4H-tin disulfide | G0W0 with spin-orbit coupling | theoretical VBM–CBM gap: 2.1 eV; vs observed: band gap = 2.22 eV (4-layer polytype, optical absorption)
Zr3Ca2O8 (#12), start: r²SCAN | GW (G0W0@r2SCAN) | theoretical VBM–CBM gap: 6.2 eV
Ga2MgPbN4 (#121) | DD-r2SCANH with spin-orbit coupling | theoretical VBM–CBM gap: 1.7 eV
SbSe2 (#12) | an optimally tuned hybrid with spin-orbit coupling | theoretical VBM–CBM gap: 1.1 eV
Ni7CuS16 (#2) | HSE06 | theoretical VBM–CBM gap: 0.7 eV
BiAgF4 (#141) | an optimally tuned hybrid with spin-orbit coupling | theoretical VBM–CBM gap: 6.5 eV
ScSb3Se6 (#11) | G0W0 with spin-orbit coupling | theoretical VBM–CBM gap: 0.9 eV
monoclinic gallium(III) oxide, start: r²SCAN | GW (G0W0@r2SCAN) | theoretical VBM–CBM gap: 4.8 eV; vs observed: band gap = 4.6 eV (beta, monoclinic, powder, 300 K, diffuse reflectance)
wurtzite zinc selenide | HSE06 | theoretical VBM–CBM gap: 2.5 eV; vs observed: band gap = 2.8 eV (wurtzite, 300 K, direct)
GeSb4S7 (#164), start: HSE06 | GW (G0W0@HSE06) | theoretical VBM–CBM gap: 0.7 eV
CoMn (#129) | r2SCAN | theoretical VBM–CBM gap: 0.0 eV
MoSr3O6 (#148) | r2SCAN | theoretical VBM–CBM gap: 2.9 eV
Hf7N8 (#2) | HSE06 | theoretical VBM–CBM gap: 0.0 eV
VSCl (#59) | HSE06+D3 | theoretical VBM–CBM gap: 1.7 eV
NiTlF6 (#148) | HSE06 | theoretical VBM–CBM gap: 3.4 eV
CsBiF6 (Fm-3m) | HSE06 | theoretical VBM–CBM gap: 5.7 eV
pyrochlore yttrium pyrogermanate (#227) | G0W0 with spin-orbit coupling | theoretical VBM–CBM gap: 5.8 eV
SrAs2O6 (P-31m) | HSE06 | theoretical VBM–CBM gap: 5.7 eV
BeZn7Mg16Se16S8 (#6) | r2SCANh | theoretical VBM–CBM gap: 3.8 eV
Au5Pt (#12) | r2SCAN | theoretical VBM–CBM gap: 0.0 eV
NiZn5 (P-62m) | r2SCAN | theoretical VBM–CBM gap: 0.0 eV
Al2MgGeN4 (#7) | HSE06 | theoretical VBM–CBM gap: 4.6 eV
SnPd5Tb (#123) | r2SCAN (remark: 4f levels left out) | theoretical VBM–CBM gap: 0.0 eV
Au3Ag5S4 (#1) | r2SCAN | theoretical VBM–CBM gap: 1.3 eV